CrB-type CaSi, at 8 GPa / PET-OMat-S (machine-learned potential) / volume: 21 Å3/atom; vs experimental value: CaSi (Cmcm) at ambient pressure: volume = 24.22 Å³/atom (diffraction)
GaInSSe in P-6m2 / PBE+D3(BJ) / formation energy per atom: -0.5 eV atom⁻¹
Ta2Pt3Se8 in Pbam, -2% isotropic strain within the (001) plane / PBE0@PBE / calculated direct gap E_g,dir: 1.888 eV
wurtzite GaP in P6_3mc / GGA-PBE / minimum optical phonon frequency ω_min at the Γ point (imaginary modes negative): 74.76 cm⁻¹